Calculated properties

crystal & symmetry & system & theory & remark & result & experimental value \\
\hline
rhombohedral CaAl$_{2}$ZrO$_{6}$ & R32 & - & LDA & - & m$_{e}$* 1.66 m_e & - \\
ZnO & - & sheet & r²SCAN & - & electron affinity (EA) 3.09 eV & - \\
CaCl2-type CaBr2 & Pnnm & +2.4% biaxial strain in the (100) plane & GGA-PBEsol & - & lattice parameter along the a axis 6.320 Å; cell parameter along the b axis 7.015 Å; c 4.408 Å; crystallographic density D$_{x}$ 3.397 g/cm3; avg. NN distance r$_{NN}$ 2.893 Å; shortest bond length from Ca to its first coordination sphere 2.893 Å & CaBr2 (Pnnm): a = 6.584, b = 6.871, c = 4.342 Å (diffraction, on the paper's own axes); unstrained CaBr2 (Pnnm): density 3.35 g/cm³ (298 K) \\
rhombohedral K$_{4}$ZnP$_{2}$ & R-3m & - & GGA-PBEsol & without LO-TO splitting & highest optical phonon frequency at Γ 414 cm^-1 & highest zone-centre phonon 415 cm⁻¹ (powder, far-infrared absorption) \\
monoclinic Nb$_{2}$AsP & Cc & -1.6% isotropic strain within the (001) plane & r²SCAN & - & first-shell Nb bond distance (max.) 2.610 Å; relative change in the (001) interplanar spacing 1.643 % & - \\
CsCl-type LiHg & Pm-3m & - & r²SCAN & - & cell volume per atom 18.3 Å^3/atom & volume 17.76 Å³/atom (diffraction) \\
trigonal Mg$_{2}$Co$_{2}$Ta$_{2}$O$_{9}$ & P-3c1 & - & PBE+U & - & cell volume per atom 11.1 Å^3/atom & - \\
rhombohedral Gd$_{2}$SeP & R-3m & +0.5% isotropic strain within the (0001) plane & r²SCAN & doubtful & electronic density of states near the Fermi level (within about 0.2 eV) 0.361 states/eV per atom & - \\
Nb8As3P5 & Cm & +1% biaxial strain in the (001) plane & r²SCAN & doubtful: the average over energy may be far from the value at the Fermi level itself, and can even change the other way & electronic density of states near the Fermi level (within about 0.4 eV) 0.250 states/eV per atom & - \\
rhombohedral Sn$_{3}$Si$_{5}$ & R3m & +2.4% (0001) biaxial strain, out-of-plane dimension fixed & LDA & - & electronic density of states near the Fermi level (within about 0.2 eV) 0.034 states/eV per atom; half-trace of the in-plane stress tensor (compression negative) 3.703 GPa & - \\
Nb4WSi5 & R-3m & - & r²SCAN & - & cell volume per atom 16.7 Å^3/atom & - \\
TaMo3S8 & P-6m2 & - & GFN1-xTB (tight binding) & - & lowest zone-center optical phonon frequency (negative if imaginary) 12.64 cm^-1 & - \\
monoclinic YLaSi$_{2}$O$_{7}$ & C2 & - & GGA-PBEsol & without LO-TO splitting & highest optical phonon frequency at Γ 983 cm^-1 & - \\
ferberite (FeWO4) & P2/c & +2.25% shear strain between [100] and [010] & GGA-PBE & - & electronic density of states near the Fermi level (within about 0.4 eV) 0.450 states/eV per atom; spin polarisation near the Fermi level -99.80 %; largest single-site spin moment (m$_{max}$) 3.554 μ_B & unstrained FeWO4 (P2/c): ordered moment 4.75 μB (for Fe, 30 K, neutron powder diffraction) \\
Al2NP & P3m1 & -2.25% biaxial strain in the (10-10) plane & GGA-PBE & - & lowest zone-center optical phonon frequency (negative if imaginary) 141.2 cm^-1 & - \\
hexagonal Ge$_{3}$Si$_{3}$N$_{8}$ & P-6 & +3% axial strain along [0001] at fixed cross-section & PBE+D3(BJ) & - & calculated smallest valence-to-conduction band gap at the same k-point 3.138 eV & - \\
monoclinic Hf$_{2}$Zr$_{3}$Ti$_{3}$N$_{8}$ & P2/m & -4.5% (001) biaxial strain, out-of-plane dimension fixed & GGA-PBEsol & - & avg. NN distance r$_{NN}$ 2.086 Å; shortest bond length from N to its first coordination sphere 2.041 Å; first-shell N bond distance (max.) 2.302 Å & - \\
α′-NaV$_{2}$O$_{5}$ & - & starting from the Pmmn structure & r2SCAN+rVV10 & doubtful: it includes the strain energy of another functional's geometry & formation energy from the elements -2.59 eV/atom & - \\
hexagonal AlB$_{2}$N$_{2}$P & P-6m2 & under 1 GPa pressure & PBE+D3(BJ) & - & cell volume per atom 12.5 Å^3/atom & - \\
CuSnZn2O4 & C2/m & - & LDA & - & electronic density of states near the Fermi level (within about 0.2 eV) 0.205 states/eV per atom & - \\
ZrCl4 & P2/c & -4.5% uniaxial strain along [010] & PBE+D3(BJ) & - & cell volume per atom 26.9 Å^3/atom & unstrained ZrCl4 (P2/c): volume 27.82 Å³/atom (diffraction) \\
rhombohedral ZnBi$_{2}$GeO$_{6}$ & R3 & cell parameters taken from ZnBi$_{2}$SnO$_{6}$ & GGA-PBEsol & - & m$_{e}$* 0.90 m_e & - \\
tetragonal NaMgSb & P4/nmm & -3.6% isotropic strain within the (001) plane & GGA-PBE & - & lowest zone-center optical phonon frequency (negative if imaginary) 75.32 cm^-1 & - \\
LiNbO2 & P63/mmc & +1% biaxial strain in the (0001) plane, other dimensions held & MACE-MPA-0 (machine-learned potential) & - & E$_{strain}$ 2.961 meV/atom; half-trace of the in-plane stress tensor (compression negative) 4.623 GPa & - \\